Computed values

Crystal; Symmetry; Case; Functional; Remark; Result; measured
Lu3Y3NiCuGe4; No. 13; -; r2SCAN meta-GGA; -; ΔEf -0.7 eV per atom; -
BS; R3m; interstitial H; r²SCAN+rVV10, against HSE06's band edges; -; "donor CTL below the CB minimum 1.53 eV; acceptor charge transition level referenced to the VBM 1.42 eV; distance of the deepest charge transition level from the closer band edge 1.42 eV; formation energy of H_i⁺ at the VBM 1.30 eV"; -
V8C3O; No. 3; -; r2SCAN meta-GGA; -; magnetization M 0.0 Bohr magnetons per atom; -
CsPt2Se3; R-3m; -; r²SCAN+rVV10; -; calculated band gap 1.2 eV; -
LuNi4In; No. 216; (100) surface plane; r2SCAN meta-GGA; on (100), N next to Lu, H to Lu and Ni; "r2SCAN activation energy for dissociation of adsorbed NH3 0.74 eV; r2SCAN transition-state energy for NH3 dissociation -0.4 eV"; -
Th3Pd20Ge6; No. 225; -; r2SCAN meta-GGA; -; "density 11.08 g/cm3; energy above the lowest-energy combination of other phases 7 meV per atom; crystal binding energy relative to isolated atoms 4.94 eV per atom; electronic DOS g(EF) 0.28 per eV per atom"; -
Lu2Mg2NiCuBi4; No. 160; (01-12) surface plane, no spin; r²SCAN+rVV10; -; E_surf 1.0 J/m^2; -
PdTi11O24; No. 21; -; r²SCAN+U; -; ΔEf -3.0 eV per atom; -
Bi2CuO6; No. 87; -; r2SCAN meta-GGA; -; "density 6.61 g/cm3; energy above the lowest-energy combination of other phases 165 meV per atom; crystal binding energy relative to isolated atoms 3.59 eV per atom"; -
defect chalcopyrite ZnAl2Te4; -; -; r²SCAN+rVV10; -; magnetization M 0.0 Bohr magnetons per atom; -
RbKAl2Ta2O6F6; Imm2; -; HSE06 hybrid DFT; -; calculated band gap 5.9 eV; -
GeAs2O7; No. 167; -; r²SCAN+rVV10; -; bulk elastic modulus 75 GPa; -
NaSrBiO3; P21/c; -; r²SCAN+rVV10; -; ΔEf -2.1 eV per atom; -
Rb4MgW2O6F6; R-3m; -; r2SCAN meta-GGA; -; "modulus of rigidity 28 GPa; Young's modulus 70 GPa"; -
ZnBeS2; Pna21; -; HSE06 hybrid DFT; -; magnetization M 0.0 Bohr magnetons per atom; -
Li3SrCaPN4; P21; site: Sr; r²SCAN+U ΔSCF, scaled to measurement; -; estimated E_abs (Ce³⁺, lowest 4f→5d) 2.43 eV; -
Ir3Si4; No. 62; -; r2SCAN meta-GGA; -; magnetization M 0.0 Bohr magnetons per atom; -
Pb2ZnSi2O7; No. 136; -; r2SCAN meta-GGA; -; bulk elastic modulus 90 GPa; -
TiNb4Si2Sb; I4/mcm; -; r2SCAN meta-GGA; -; "modulus of rigidity 112 GPa; Young's modulus 280 GPa"; -
ScTa2N3; No. 194; -; r2SCAN meta-GGA; -; bulk elastic modulus 314 GPa; -
Cd15Zn16InPTe31; No. 8; -; HSEsol; -; atomic volume 31 Å^3/atom; -
ScCo; Pm-3m; -; r²SCAN, from the Fermi surface; -; mean intraband plasma frequency 3.52 eV; -
perovskite InCrO3; -; (121) surface plane; r²SCAN+U; -; E_surf 1.5 J/m^2; -
Fe7Al; No. 139; (112) surface plane; r2SCAN meta-GGA; -; work function Φ 4.2 eV; -
Ag; No. 223; -; r²SCAN+rVV10; -; ΔEf 0.1 eV per atom; -
Mg7Ge9O24; No. 1; -; r2SCAN meta-GGA; -; bulk elastic modulus 97 GPa; -
NaMg7GeV15O32; P1; -; r²SCAN+U; -; ΔEf -2.6 eV per atom; -
Li2BiSbO6; No. 17; -; r2SCAN meta-GGA; -; ΔEf -1.6 eV per atom; -
InGaAs2; No. 31; (130) surface plane; r²SCAN+rVV10; -; E_surf 0.7 J/m^2; -
Ag2Pd2O7; No. 227; neutral O vacancy, O-rich; DFT (PBEsol); -; energy of formation 0.9 eV; -
BiSeI; P321; -; rev-vdW-DF2; -; ΔEf -0.4 eV per atom; BiSeI (Pnma): formation enthalpy = -102.7 kJ/mol (powder, 298 K, EMF of concentration cells)
KLi3Ba2Y2ZrO9; No. 20; -; r2SCAN meta-GGA; -; ΔEf -3.0 eV per atom; -